ordered Mg₀.₅Zn₀.₅O (R3m) was studied in GGA-PBE (remark: without LO-TO splitting), where its highest Γ-point phonon frequency equals 528 cm^-1. Within GGA-PBEsol, Au₃Bi (Fm3̄m) (remark: without LO-TO splitting) is found to have a highest Γ-point phonon frequency of 85 cm^-1. Within DFT-LDA, trigonal Se (P3121) (+1% biaxial strain in the (0001) plane) (remark: doubtful: it relaxed to a cell whose proportions differ from the given one's by over 8%; without LO-TO splitting) is found to have a highest Γ-point phonon frequency of 200 cm^-1. Measurements on unstrained Se (P3221) find a highest zone-centre phonon of 237 cm⁻¹ (Raman-active A1 mode). Within GGA-PBE, CaRh₂ (Fd3̄m) (remark: without LO-TO splitting) is found to have a highest Γ-point phonon frequency of 251 cm^-1. Within MACE-MPA-0 (machine-learned potential), GaInO₄Si (C2/m) (remark: without LO-TO splitting) is found to have a highest Γ-point phonon frequency of 849 cm^-1. Cu3In (Pm-3m) was studied in GGA-PBEsol (remark: without LO-TO splitting), where its highest Γ-point phonon frequency equals 213 cm^-1. Within DFT-LDA, Al3In (I4/mmm) (-1% biaxial strain in the (001) plane) (remark: doubtful: the k-mesh, or the interpolation on it, may be too coarse; without LO-TO splitting) is found to have a highest Γ-point phonon frequency of 250 cm^-1. InSn (Cmme) (P = 0.5 GPa) was studied in rev-vdW-DF2 (remark: without LO-TO splitting), where its highest Γ-point phonon frequency equals 88 cm^-1. MoV₃ (Fm3̄m) was studied in SevenNet-0 (machine-learned potential) (remark: without LO-TO splitting), where its highest Γ-point phonon frequency equals 164 cm^-1. B2 TiRu (Pm-3m) was studied in GGA-PBE (remark: without LO-TO splitting), where its highest Γ-point phonon frequency equals 218 cm^-1. Within GGA-PBE, AgNaS (Pnma) (remark: without LO-TO splitting) is found to have a highest Γ-point phonon frequency of 269 cm^-1. Within GGA-PBEsol, CCu₂N₂ (I4/mmm) (biaxial ε_∥ = -2.25%, (100) plane) (remark: without LO-TO splitting) is found to have a highest Γ-point phonon frequency of 1993 cm^-1. Within GFN1-xTB (tight binding), ordered Si₀.₁₂₅Ge₀.₈₇₅ (Pmm2) (remark: without LO-TO splitting) is found to have a highest Γ-point phonon frequency of 310 cm^-1. Within DFT-LDA, Sc₂SnTe₄ (R3̄m) (remark: without LO-TO splitting) is found to have a highest Γ-point phonon frequency of 245 cm^-1. Within GGA-PBE, SnHfSi2O8 (Pmmm) (remark: without LO-TO splitting) is found to have a highest Γ-point phonon frequency of 899 cm^-1. Within GFN1-xTB (tight binding), Ge₃Si₂Sn (I4̄m2) (biaxial ε_∥ = +2%, (001) plane) (remark: without LO-TO splitting) is found to have a highest Γ-point phonon frequency of 327 cm^-1.